How well do first-principles methods describe BaCu8As4 (I4/m)?

Volume. Experiment gives 16.69 Å³/atom (diffraction). Calculations give 16.21 Å³/atom with r²SCAN+rVV10, 16.48 Å³/atom with DFT (r2SCAN) and 16.94 Å³/atom with DFT (PBE).